According to LDA, In substituting for Cd in CdSnZn2O4 in Pm (1 in 4) (remark: doubtful) has a calculated width of the largest electronic gap close to EF of 0.404 eV. At the PBE0-1/3 level, a neutral Os vacancy (V_Os) in NbOsSb in F-43m (24-atom cell) (remark: doubtful: the moment doesn't fit the electron count, so bands are partly filled on this k-mesh) shows a calculated width of the largest electronic gap close to EF of 0.977 eV, a calculated HOMO-LUMO gap of 0.000 eV, a total magnetic moment per cell of 1.5 μB and a highest spin magnetic moment among all atomic sites of 0.262 μB. At the mBJ level, AlB4N5 in I-4 shows a calculated width of the largest electronic gap close to EF of 5.414 eV and a calculated HOMO-LUMO gap of 5.414 eV. At the GW (G0W0 from r2SCAN) level, chalcopyrite silver gallium selenide in I-42d shows a calculated width of the largest electronic gap close to EF of 1.199 eV and a calculated HOMO-LUMO gap of 1.199 eV. Experimentally, it has a band gap of 1.8 eV (chalcopyrite, 298 K). According to r2SCAN, AgZnPS4 in I-4 has a calculated width of the largest electronic gap close to EF of 2.829 eV and a calculated HOMO-LUMO gap of 2.829 eV. In the lab, AgZnPS4 (phase not stated) shows a band gap of 2.76 eV. At the RS-DDH level, Sb substituting for As (next to 4 Ga) in In3Ga5As8 in Fmm2 (1 in 16) shows a calculated width of the largest electronic gap close to EF of 0.478 eV and a calculated HOMO-LUMO gap of 0.478 eV. At the HISS level, sulfur trioxide in P21/c shows a calculated width of the largest electronic gap close to EF of 8.660 eV and a calculated HOMO-LUMO gap of 8.660 eV. According to HSE06, a neutral vanadium antisite on the W site in VNbW2O10 in P4mm (28-atom cell) (remark: doubtful) has a calculated width of the largest electronic gap close to EF of 1.602 eV, a calculated HOMO-LUMO gap of 0.625 eV, a total magnetic moment per cell of 1 μB and a highest spin magnetic moment among all atomic sites of 0.971 μB. At the vdW-DF2 level, H substituting for O (site 1 of 3) in Sr2Zr3O8 in C2/m (1 in 16) shows a calculated width of the largest electronic gap close to EF of 3.552 eV and a calculated HOMO-LUMO gap of 0.000 eV. At the HSE06 level, K on the Sc site (K_Sc) in monoclinic wolframite scandium niobate (1 in 8) shows a calculated width of the largest electronic gap close to EF of 2.600 eV, a calculated HOMO-LUMO gap of 2.600 eV, a total magnetic moment per cell of 2 μB and a highest spin magnetic moment among all atomic sites of 0.495 μB. Measurements on undoped ScNbO4 (monoclinic wolframite-type, P2/c) find a band gap of 4.8 eV (powder, UV-vis diffuse reflectance). According to HISS, a neutral S vacancy (V_S) (2-fold site) in MnBi2GeS6 in R3 (30-atom cell) (remark: not the ground state; doubtful: the cells may differ in a second way, such as a distortion that only some of them made, so their differences needn't come from the stated change) has a calculated width of the largest electronic gap close to EF of 0.393 eV, a calculated HOMO-LUMO gap of 0.393 eV, a total magnetic moment per cell of 13 μB and a highest spin magnetic moment among all atomic sites of 4.487 μB. At the r2SCAN level, C on the P site (C_P) (site 3 of 8) in ordered In0.125Ga0.875P in R3m (1 in 24) shows a calculated width of the largest electronic gap close to EF of 1.436 eV and a calculated HOMO-LUMO gap of 0.000 eV. At the HSE06 level, Hf on the vanadium site (Hf_V) in Ag3VSe4 in Pmn21 (1 in 4) shows a calculated width of the largest electronic gap close to EF of 1.092 eV and a calculated HOMO-LUMO gap of 0.000 eV. At the r2SCAN+D3(BJ) level, MgCd2S3 in Cm shows a calculated width of the largest electronic gap close to EF of 2.269 eV and a calculated HOMO-LUMO gap of 2.269 eV. At the DD-PBE0 level, BaAgSbSe3 in P21/m shows a calculated width of the largest electronic gap close to EF of 1.142 eV and a calculated HOMO-LUMO gap of 1.142 eV. At the r2SCAN+rVV10 level, InAl3As3Sb in C2 shows a calculated width of the largest electronic gap close to EF of 0.944 eV and a calculated HOMO-LUMO gap of 0.944 eV.